Computed values

Sr2CaAg2 intermetallic [P4/mbm] | DFT (r2SCAN) | lattice parameter along the a axis 8.420 Å | c lattice constant 4.628 Å
Ti4GaN2 (titanium gallium nitride) [Cmcm], substitutional germanium on the gallium site, 1 in 6 | DFT (r2SCAN) | lattice parameter along the a axis 3.121 Å | cell length b 10.32 Å | c lattice constant 10.73 Å | doped-site bond distance d_avg, averaged over the 6 nearest neighbours 2.581 Å | change in average atomic volume -0.057 %
vacancy-ordered double perovskite Br6Rb2Ti, substitutional indium on the titanium site, 1 in 4 | DFT (r2SCAN) | lattice parameter along the a axis 10.59 Å | doped-site bond distance d_avg, averaged over the 6 nearest neighbours 2.681 Å | change in average atomic volume 0.866 %
PbO2 (lead oxide) [Pnma], substitutional lithium on the lead site, 1 in 8 | DFT (r2SCAN) (remark: doubtful) | lattice parameter along the a axis 8.157 Å
K2BeO2 [P21/c] | DFT-PBEsol | lattice parameter along the a axis 7.034 Å | cell length b 5.734 Å | c lattice constant 10.46 Å [measured: a = 7.09 Å (X-ray diffraction, on the paper's own axes)]
SrLa3Mg2 intermetallic [P4/mmm] | DFT (r2SCAN) | lattice parameter along the a axis 4.026 Å | c lattice constant 13.49 Å | ρ_calc 4.198 g/cm³ | avg. NN distance r_NN 3.519 Å | average distance d_avg from Mg to the 13 nearest atoms 3.636 Å
Ba2NbIrO6 [Fm-3m], Sr substituting for Ba, 1 in 8 | DFT (r2SCAN) | lattice parameter along the a axis 8.108 Å | doped-site bond distance d_avg, averaged over the 12 nearest neighbours 2.832 Å | change in average atomic volume -0.589 %
SrPt3Si2 (strontium platinum silicide) [P63/mmc], substitutional gold on the platinum site (7-fold site), 1 in 18 | DFT (r2SCAN) | lattice parameter along the a axis 4.197 Å | c lattice constant 14.65 Å | doped-site bond distance d_avg, averaged over the 7 nearest neighbours 2.702 Å | change in average atomic volume 0.468 %
Ba2BiI [R-3m] | DFT (r2SCAN) | lattice parameter along the a axis 5.139 Å | c lattice constant 24.91 Å | ρ_calc 5.340 g/cm³ | avg. NN distance r_NN 3.555 Å | separation of the closest pair of atoms 3.483 Å
Ba3Mg2Cu2Sb4 [P-3m1], P substituting for Sb (4-fold site), 1 in 16 | DFT (r2SCAN) | lattice parameter along the a axis 4.658 Å | c lattice constant 17.69 Å | doped-site bond distance d_avg, averaged over the 4 nearest neighbours 2.659 Å | change in average atomic volume -1.330 %
Cd2ZnSe3 (cadmium zinc selenide) [P3m1] | DFT (r2SCAN) | lattice parameter along the a axis 4.216 Å | c lattice constant 10.42 Å
Cd2HgSeTe2 [P3m1], substitutional zinc on the mercury site (next to 4 Te), 12.5% Zn | DFT (r2SCAN) | lattice parameter along the a axis 4.537 Å | c lattice constant 22.14 Å | doped-site bond distance d_avg, averaged over the 4 nearest neighbours 2.665 Å | change in average atomic volume -0.910 %
NaAg2InCl6 (sodium silver indium chloride) [R3], substitutional cadmium on the indium site, 1 in 4 | DFT (r2SCAN) | lattice parameter along the a axis 6.761 Å | c lattice constant 18.38 Å | doped-site bond distance d_avg, averaged over the 6 nearest neighbours 2.648 Å | change in average atomic volume -0.183 %
C4NTi8 [R-3m] | DFT-PBEsol | lattice parameter along the a axis 6.057 Å | c lattice constant 14.58 Å
ordered HfS0.5Se1.5, substitutional antimony on the selenium site (site 1 of 3) in a sheet, 1 in 18 | DFT (r2SCAN) | lattice parameter along the a axis 3.733 Å | cell length b 6.468 Å | height difference Δz between the highest and lowest atoms 3.532 Å | doped-site bond distance d_avg, averaged over the 3 nearest neighbours 2.904 Å | relative change in area per atom -0.414 %
Ba2IrO4 (barium iridium oxide) [P4/mmm] | hybrid DFT (HSE06) (remark: not the ground state) | lattice parameter along the a axis 6.077 Å | c lattice constant 3.632 Å
Fe3Pt intermetallic [Pm-3n] | DFT (r2SCAN) | lattice parameter along the a axis 4.729 Å
Ca2In3 intermetallic [Fdd2], substitutional magnesium on the indium site (site 1 of 2), 1 in 18 | DFT (r2SCAN) | lattice parameter along the a axis 10.95 Å | cell length b 16.24 Å | c lattice constant 6.396 Å | doped-site bond distance d_avg, averaged over the 10 nearest neighbours 3.333 Å | change in average atomic volume 0.495 %
Ca4Au3Sb [I4/mmm], Pt substituting for Au (14-fold site), 1 in 12 | DFT (r2SCAN) | lattice parameter along the a axis 5.245 Å | c lattice constant 14.34 Å | doped-site bond distance d_avg, averaged over the 14 nearest neighbours 3.348 Å | change in average atomic volume -0.678 %
rock-salt GaN [Fm-3m], substitutional titanium on the gallium site, 1 in 27 | DFT (r2SCAN) | lattice parameter along the a axis 4.230 Å | doped-site bond distance d_avg, averaged over the 6 nearest neighbours 2.103 Å | change in average atomic volume 0.935 %
La2LuScO6 (lanthanum lutetium scandium oxide) [P-6m2] | DFT (r2SCAN) | lattice parameter along the a axis 3.786 Å | c lattice constant 12.58 Å
HfSe3Te3Zr2, substitutional arsenic on the tellurium site (site 3 of 3) in a sheet, 1 in 9 | DFT (r2SCAN) | lattice parameter along the a axis 3.849 Å | cell length b 20.26 Å | height difference Δz between the highest and lowest atoms 3.729 Å | doped-site bond distance d_avg, averaged over the 3 nearest neighbours 2.625 Å | relative change in area per atom -1.314 %
ZrTa2Si2 [P4/mbm], Ti substituting for Zr, 1 in 6 | DFT (r2SCAN) | lattice parameter along the a axis 6.840 Å | c lattice constant 3.484 Å | doped-site bond distance d_avg, averaged over the 4 nearest neighbours 2.664 Å | change in average atomic volume -1.128 %
SbSe4Y5 [C2/m], substitutional phosphorus on the selenium site (site 2 of 2), 1 in 20 | DFT (r2SCAN) | lattice parameter along the a axis 7.185 Å | cell length b 20.64 Å | c lattice constant 4.143 Å | doped-site bond distance d_avg, averaged over the 6 nearest neighbours 2.745 Å | change in average atomic volume -0.039 %